DFT results

[HSE12s] orthorhombic Ag2GeSTe2 in Cmc2_1, #36: calculated minimum direct band gap = 1.034 eV
[HSE06] InI2 in Pnna, (001) surface, 11.0 Å film: calculated minimum direct band gap = 3.015 eV
[HSE06+D3(BJ)] monoclinic ordered WS1.5Te0.5 in C2/m, #12, sheet, layer count 1: calculated minimum direct band gap = 2.083 eV
[HSE06] AuBiO2, (001) film, ca. 12 Å thick, in the ordered crystal's own setting: calculated minimum direct band gap = 2.721 eV
[HSE06] monoclinic KCl2 in C2/m, #12, (010) face, 8.6 Å thick layer: calculated minimum direct band gap = 3.580 eV
[HSE06+D3] monoclinic RhTeBr in C2/m, #12, sheet, layer count 1: calculated minimum direct band gap = 2.203 eV
[HSE06+D3] monoclinic ordered W0.5Mo0.5S2 in Pc, #7, sheet, layer count 1: calculated minimum direct band gap = 2.353 eV, hole effective mass (harmonic mean over directions) = 0.434 m0 [lab value: bulk W0.5Mo0.5S2 (alloy, P63/mmc): smallest direct gap 1.85 eV (photoluminescence)]
[r2SCAN+D4] rhombohedral ordered LiMg0.5Zn0.5N in R3m, #160: calculated minimum direct band gap = 1.935 eV